NaNCO in R3m, rhombohedral, +1.6% [0001] uniaxial strain by DFT-PBE (remark: without LO-TO splitting) → top optical phonon 2242 cm-1
LiMnPO4 in P-42_1m, tetragonal by LAK (remark: not the ground state) → net moment 0.71 μB/atom
gamma-TiCu in P4/nmm, at 4 GPa by DFT-PBEsol → change in volume -2.564 %
AlInO3 in R3c, rhombohedral, (0001) plane strained biaxially by +1.6% by DFT-PBEsol → volume 10.4 Å³/atom
orthorhombic tridymite (SiO2) in C2221, +1.2% biaxial strain in the (001) plane by PET-MAD-S 1.6 (machine-learned potential) → energy relative to the unstrained cell 0.718 meV/atom, mean in-plane stress, positive in tension 0.706 GPa
InGa2N3 in I-4m2, tetragonal, -1% [001] uniaxial strain by DFT (LDA) → calculated band gap 0.73 eV
ordered Ga0.75Al0.25P0.75As0.25 in Amm2, orthorhombic, uniaxial [100] strain of +2.4%, laterally clamped by DFT-PBE → mean distance to the nearest neighbour 2.404 Å, shortest distance from P to its first shell of neighbours 2.383 Å, longest distance from P to its first shell of neighbours 2.439 Å
ScIn2YN4 in P3m1, trigonal, (11-20) plane strained biaxially by -1.5% by DFT-PBE → calculated smallest direct gap 0.843 eV
H4ScNF4 in I4/mcm, tetragonal, under 2 GPa by r²SCAN+D3(BJ) → volume 9.5 Å³/atom; vs lab value: H4ScNF4 (Pnma) at ambient pressure: volume = 10.73 Å³/atom (93 K, diffraction)
1T-TiSe2, (0001) plane strained biaxially by -1.6% by DFT (LDA) → volume 19.9 Å³/atom; vs lab value: unstrained TiSe2 (P-3m1): volume = 21.80 Å³/atom (diffraction)
CoCuNi in P3m1, trigonal by EAM (force field) → volume 11.3 Å³/atom
GeNb2O6 in R3, rhombohedral by DFT-PBEsol → mean electron mass 2.78 m_e